## yttrium tantalate (P-4m2, #115), external pressure of 6 GPa
HSEsol results
computed bandgap energy: 3.85 eV
measured: YTaO4 (phase not stated) at ambient pressure: optical gap 5.0 eV (luminescence excitation spectrum)

## LiAg7 (Fm-3m, #225)
DFT (PBEsol) results
remark: without LO-TO splitting
top zone-centre optical mode: 291 1/cm

## InScO3 (Cm, #8), in the unit cell of InGaO3
DFT-LDA results
me*: 0.37 m_e

## lithium niobite (P-3m1, #164)
DFT (PBEsol) results
density: 5.245 g cm⁻³
mean nearest-neighbour distance: 2.037 Å
a-axis lattice constant: 2.913 Å
c-axis lattice parameter: 22.73 Å

## Pb4As (I4/mmm, #139)
WC results
electronic density of states near the Fermi level (within about 0.2 eV): 0.497 states/eV per atom

## CaSnO3 (R-3), -0.5% uniaxial strain along [0001]
DFT-LDA results
computed bandgap energy: 2.99 eV
measured: unstrained CaSnO3 (R-3): band gap 4.4 eV (powder, optical absorption)

## TiMo2CrB4 (Amm2), +2% biaxial strain in the (100) plane
DFT (PBE) results
volume: 10.2 Å3/atom

## strontium iron niobate (P4/mmm, #123)
DFT (PBEsol) results
volume: 12.2 Å3/atom

## 2H-WSe2 (P63/mmc), -1.2% biaxial strain in the (0001) plane
PBE+D3(BJ) results
energy relative to the unstrained structure: 4.281 meV per atom
mean in-plane normal stress in the tension-positive convention: -2.938 GPa

## ZrNbP (Pnma, #62), under biaxial strain of +1.2% in the (001) plane
PET-MAD-S 1.6 (machine-learned potential) results
energy relative to the unstrained structure: 4.564 meV per atom
mean in-plane normal stress in the tension-positive convention: 3.476 GPa

## PdNi3Ge4 (Pm, #6)
DFT-LDA results
volume: 13.5 Å3/atom

## SnGeO4 (Pmn21, #31), under biaxial strain of -1% in the (010) plane
DFT (PBE) results
computed direct gap Eg,dir: 0.821 eV

## HfTi3Si8 (Amm2, #38)
PET-OMAD-S (machine-learned potential) results
wavenumber of the lowest-lying optical phonon at the Brillouin zone centre (negative if imaginary): 154.8 1/cm

## SrMnB3O7 (Cmme)
PBE+U results
maximum atom-resolved spin moment: 3.880 μ_B

## GeZr2O6 (C222, #21)
HSE06@PBE results
computed bandgap energy: 6.25 eV

## TiNbN2 (P3m1, #156)
TPSS results
electronic density of states near the Fermi level (within about 0.2 eV): 0.691 states/eV per atom
average Fermi velocity: 2.840 10⁵ m/s